Band gap: calculated and measured

kesterite-type Cu2NiSnSe4. Measurements give 1.1 eV (powder, diffuse reflectance). Calculations give 0.00 eV with GGA-PBEsol and 0.00 eV with GGA-PBE.

Tl2S (R3). Experiment gives 1.12 eV (anti-CdI2-type superstructure, optical absorption). Calculations give 1.07 eV with r2SCAN meta-GGA, 0.99 eV with MS2, 0.79 eV with GGA-PBEsol, 1.05 eV with revTPSS, 1.20 eV with HSE06 hybrid DFT, 1.92 eV with PBE0, on the r2SCAN+rVV10 structure, 0.90 eV with optB88-vdW and 0.72 eV with DFT-LDA.

UPdSb (P63/mmc). Experiment gives 0 eV (CaIn2 type, a metal, no gap). Calculations give 0.00 eV with r2SCAN+rVV10, 0.00 eV with PBEsol+SOC, 0.00 eV with GGA-PBEsol, 0.00 eV with r2SCAN meta-GGA, 0.00 eV with DFT-LDA and 0.00 eV with HSE06 hybrid DFT.

Zr3Ge (P42/n). Measurements give 0 eV (tP32 (Ti3P), a metal, no gap). Calculations give 0.00 eV with r2SCAN+rVV10, 0.00 eV with r2SCAN meta-GGA and 0.00 eV with DFT-LDA.

tetragonal Mo5Si3 (I4/mcm). In the lab it is 0 eV (metallic, no gap). Calculations give 0.00 eV with DFT-LDA, 0.00 eV with optB88-vdW, 0.00 eV with r2SCAN meta-GGA, 0.00 eV with MGGAC, 0.00 eV with GGA-PBE, 0.00 eV with SCAN, 0.00 eV with GGA-PBEsol and 0.00 eV with HSE06 hybrid DFT.

gamma′-Ni3Al (Pm-3m). Measurements give 0 eV (Cu3Au type, a metal, no gap). Calculations give 0.00 eV with DFT-LDA, 0.00 eV with HSE06 hybrid DFT, 0.00 eV with r2SCAN meta-GGA, 0.00 eV with GGA-PBE, 0.00 eV with GGA-PBEsol, 0.00 eV with PBEsol+SOC, 0.00 eV with HSE03 and 0.00 eV with HSEsol.

LuCoC2 (Amm2). Experiment gives 0 eV (a metal, no gap). Calculations give 0.00 eV with revTPSS, 0.00 eV with r2SCAN meta-GGA, 0.00 eV with HSE06 hybrid DFT, 0.00 eV with GGA-PBE, 0.00 eV with SCAN+rVV10, 0.00 eV with DFT-LDA, 0.00 eV with r2SCAN+SOC and 0.00 eV with GGA-PBEsol.

spinel CoCr2O4. In the lab it is 2.5 eV (single crystal, 10 K, optical conductivity onset from reflectivity). Calculations give 0.92 eV with BEEF-vdW, 2.69 eV with GW (G0W0@r2SCAN), 0.51 eV with optB88-vdW, 1.87 eV with LAK, 0.00 eV with DFT-LDA, 3.85 eV with HSE06 hybrid DFT, 0.25 eV with GGA-PBEsol and 0.66 eV with GGA-PBE.

Li4CdGe2S7 (Cc). In the lab it is 3.6 eV (monoclinic, approximate). Calculations give 3.73 eV with HSE06 hybrid DFT and 3.09 eV with r2SCAN meta-GGA.

BiOF (P4/nmm). Measurements give 3.67 eV (optical gap, from a Tauc plot for an indirect gap, at an unstated temperature, by diffuse reflectance, on a powder), 3.6 eV (matlockite (PbFCl) type) and 3.64 eV (optical gap). Calculations give 2.72 eV with r2SCAN meta-GGA, 2.31 eV with GGA-PBE and 3.27 eV with HSE06 hybrid DFT.

TiOBr (Pmmn). In the lab it is 1.65 eV and 2.0 eV (optical gap, roughly, between 4 and 300 K, by optical transmittance, on a single crystal). Calculations give 1.63 eV with G0W0@r2SCAN, on the r2SCAN+U+rVV10 structure, 0.00 eV with PBE+D3, 2.19 eV with HSE06 hybrid DFT, 0.00 eV with revPBE, 0.00 eV with DFT-LDA, 0.00 eV with GGA-PBEsol, 0.60 eV with PBEsol+DMFT at 600 K, paramagnetic, on the r2SCAN+U+rVV10 structure and 0.30 eV with r2SCAN meta-GGA.

Cu3Au-type NaPb3. In the lab it is 0 eV (cubic, a metal, no gap). Calculations give 0.00 eV with vdW-DF-cx, 0.00 eV with r2SCAN+rVV10, 0.00 eV with WC+SOC, 0.00 eV with r2SCAN meta-GGA, 0.00 eV with GGA-PBEsol, 0.00 eV with GGA-PBE, 0.00 eV with WC and 0.00 eV with DFT-LDA.

BaCu2GeSe4 (P3121). Measurements give 1.88 eV (powder). Calculations give 1.57 eV with DD-r2SCANH with spin-orbit coupling, 0.82 eV with r2SCAN meta-GGA, 0.86 eV with r2SCAN+rVV10, 1.56 eV with r2SCANh, 1.61 eV with HSE06 hybrid DFT, 2.06 eV with DD-RSH-CAM with spin-orbit coupling and 1.95 eV with an optimally tuned hybrid with spin-orbit coupling.

CsAgSe4 (P212121). Experiment gives 1.63 eV (optical diffuse reflectance). Calculations give 1.25 eV with OFR2, 2.06 eV with HSE06 hybrid DFT, 1.15 eV with GGA-PBEsol, 1.52 eV with r2SCAN meta-GGA, 1.65 eV with MVS, 1.18 eV with PBEsol+D3(BJ) and 1.46 eV with r2SCAN+rVV10.

bismite (Bi2O3). Measurements give 2.8 eV (approximate) and 2.85 eV (α, monoclinic). Calculations give 3.29 eV with TASK, 2.30 eV with GGA-PBE, 3.37 eV with HSE06 hybrid DFT, 2.21 eV with DFT-LDA, 2.76 eV with r2SCAN meta-GGA, 3.48 eV with GW (G0W0@HSE06), 2.13 eV with GGA-PBEsol and 4.26 eV with PBE0.

Ce2PdIn8 (P4/mmm). Measurements give 0 eV (a metal, no gap). Calculations give 0.00 eV with GGA-PBEsol, 0.00 eV with vdW-DF2, 0.00 eV with mTASK, 0.00 eV with GGA-PBE, 0.00 eV with r2SCAN meta-GGA and 0.00 eV with PBEsol+SOC.